NaAuF4 (I4/mcm): calculated and measured properties

Lattice constant c. Experiment gives 10.49 Å (KBrF4 type, X-ray powder diffraction). Calculations give 10.43 Å with r2SCAN, 10.46 Å with PBEsol, 10.69 Å with PBE and 10.57 Å with HSE06.

Density. Experiment gives 5.88 g/cm³ (KBrF4 type, powder, X-ray density). Calculations give 5.88 g/cm³ with PBEsol, 5.98 g/cm³ with r2SCAN, 6.15 g/cm³ with r²SCAN+rVV10, 5.451 g/cm³ with PBE, 5.7 g/cm³ with PBE0 and 5.7 g/cm³ with HSE06.

Volume. Experiment gives 13.90 Å³/atom (diffraction). Calculations give 13.44 Å³/atom with r²SCAN+D3(BJ), 14.36 Å³/atom with HSE06, 14.37 Å³/atom with PBE0, 13.32 Å³/atom with r²SCAN+rVV10, 15.03 Å³/atom with PBE, 13.7 Å³/atom with r2SCAN, 14.46 Å³/atom with PBE+D3(BJ), 13.79 Å³/atom with MS0, 14.84 Å³/atom with SevenNet-l3i5 (machine-learned potential), 12.64 Å³/atom with LDA, 13.71 Å³/atom with PET-MAD-S 1.6 (machine-learned potential), 13.93 Å³/atom with PBEsol and 14.8 Å³/atom with PET-OMat-S (machine-learned potential).